| crystal | symmetry | functional | remark | result | measured |
|---|---|---|---|---|---|
| Th3TlN | Pm-3m | r2SCAN | - | formation energy per atom -0.75 eV atom⁻¹ | - |
| RbNaPtAs2 | Cmme | r2SCAN | - | magnetic moment per atom 0.00 μ_B/atom | - |
| TiV2Al | Fm-3m | PBE | - | magnetic moment per atom 0.00 μ_B/atom | - |
| Na3Co2O5 | C2/m | r2SCAN+U | - | atomic volume 9.8 Å³/atom | - |
| GdReO4Cl2 | C2/m | r2SCAN | the magnetic order is undecided | largest local moment 6.88 μB; magnetisation μ0M 0.43 T; magnetic energy difference ΔE = E_other − EFM (lowest-energy other order) 0.0 meV per magnetic atom | - |
| K2BaMgBi2 | Pmc21 | r2SCAN+rVV10 | - | density 4.90 g/cm^3; energy above the lowest-energy combination of other phases 11 meV atom⁻¹; cohesive energy per atom 2.60 eV atom⁻¹ | - |
| sodium manganese dioxide (NaMnO2) | Pmmn | r2SCAN+U | - | shear modulus of elasticity 70.8 GPa | - |
| LiBaBi | P4/nmm | r2SCAN+rVV10 | - | formation energy per atom -1.03 eV atom⁻¹ | - |
| RbTlZn2F6 | Fm-3m | HSEsol | - | atomic volume 13.7 Å³/atom | - |
| Mo2B4C | P63/mmc | r2SCAN | - | formation energy per atom -0.22 eV atom⁻¹ | - |
| cobalt metavanadate (CoV2O6) | P-1 | r2SCAN+U | - | atomic volume 14.7 Å³/atom | CoV2O6 (C2): volume 11.12 Å³/atom (diffraction) |
| MnFe3B | Pm-3m | r2SCAN | - | magnetic moment per atom 2.31 μ_B/atom | - |
| KInO2 | R-3m | r2SCAN | - | formation energy per atom -1.82 eV atom⁻¹ | - |
| lead (Pb) | Im-3m | r2SCAN | - | magnetic moment per atom 0.00 μ_B/atom | - |
| BaFe4O7 | P312 | r2SCAN+U | - | largest local moment 3.99 μB; magnetisation μ0M 0.00 T; magnetic energy difference ΔE = E_other − EFM (lowest-energy other order) -281 meV per magnetic atom | - |
| CdNiTc2O6 | Pc | r2SCAN+U | - | formation energy per atom -1.53 eV atom⁻¹ | - |